Computed values

C7 Mo2 W5 (Cm), +2.4% uniaxial strain along [001] by vdW-DF-cx -> density of states N(E) averaged over approximately EF ± 0.4 eV 0.179 states/eV per atom
bcc In by r2SCAN meta-GGA -> density of states N(E) averaged over approximately EF ± 0.4 eV 0.457 states/eV per atom
Ge1 Si3 W2 (Pm), -1.5% uniaxial strain along [001] by RPBE -> density of states N(E) averaged over approximately EF ± 0.4 eV 0.151 states/eV per atom
C3 Mo2 Si1 Zr2 (P6₃mc), -3% uniaxial strain along [0001] by r2SCAN meta-GGA -> density of states N(E) averaged over approximately EF ± 0.4 eV 0.345 states/eV per atom, energy relative to the unstrained structure 10.33 meV per atom, uniaxial stress σ (positive in tension) -8.473 GPa
Cr1 O2 Pd1 (C2/m), +1% biaxial strain in the (001) plane by DFT (PBEsol) -> density of states N(E) averaged over approximately EF ± 0.4 eV 0.318 states/eV per atom, largest local magnetic moment (spin contribution) 2.564 Bohr magnetons, energy relative to the unstrained structure 1.468 meV per atom, avg. in-plane stress (+ = tension) 2.505 GPa; vs experiment: Cr1 O2 Pd1 (R-3m): ordered moment 2.2 μB (for Cr, at 2 K, by neutron diffraction, on a single crystal)
Co1 Rh1 (P3m1), P3m1 order with 12% unlike pairs by PW91 -> density of states N(E) averaged over approximately EF ± 0.4 eV 1.272 states/eV per atom, degree of spin polarisation around EF -21.64 %, largest local magnetic moment (spin contribution) 1.731 Bohr magnetons
Ni1 Pd2 Pt5 Si8 (Pm) by DFT (PBEsol) -> density of states N(E) averaged over approximately EF ± 0.4 eV 0.280 states/eV per atom
HfNb3O8 (Cmmm), +1.6% uniaxial strain along [100], other dimensions held by DFT (PBEsol) -> density of states N(E) averaged over approximately EF ± 0.4 eV 0.550 states/eV per atom, energy relative to the unstrained structure 4.174 meV per atom, uniaxial stress σ (positive in tension) 7.413 GPa
TaReS2Te2 (Imm2) by DFT (PBEsol) -> density of states N(E) averaged over approximately EF ± 0.4 eV 0.482 states/eV per atom
Hf3 Ni2 Si3 (Cmcm), +3.6% biaxial strain in the (100) plane, other dimensions held by DFT (PBE) -> density of states N(E) averaged over approximately EF ± 0.4 eV 0.510 states/eV per atom
HfTiRu2O8 (P2/m), -1.2% uniaxial strain along [100] by r2SCAN meta-GGA (remark: doubtful: the average over energy may be far from the value at the Fermi level itself, and can even change the other way) -> density of states N(E) averaged over approximately EF ± 0.4 eV 0.625 states/eV per atom
Ag1 Al8 Cu2 Pt1 (C222) by r2SCAN meta-GGA (remark: doubtful) -> density of states N(E) averaged over approximately EF ± 0.4 eV 0.323 states/eV per atom
Pt1 Si1 W1 (Pnma) by DFT (PBEsol) -> density of states N(E) averaged over approximately EF ± 0.4 eV 0.550 states/eV per atom, arithmetic mean of the Voigt and Reuss shear moduli 89.67 GPa, E_Hill 241.9 GPa
CsCl-type HgMn, -0.5% uniaxial strain along [001] by DFT (PBEsol) -> density of states N(E) averaged over approximately EF ± 0.4 eV 0.586 states/eV per atom, largest local magnetic moment (spin contribution) 3.550 Bohr magnetons, energy relative to the unstrained structure -0.062 meV per atom, uniaxial stress σ (positive in tension) 0.017 GPa; vs experiment: unstrained HgMn (Pm-3m): ordered moment 3.9 μB (for Mn, neutron diffraction)
NbWAl10 (R-3), +2% uniaxial strain along [0001] by rSCAN -> density of states N(E) averaged over approximately EF ± 0.4 eV 0.211 states/eV per atom
N3 Ta1 W2 (C2/m), at 7.5 GPa by DFT (PBE) -> density of states N(E) averaged over approximately EF ± 0.4 eV 0.514 states/eV per atom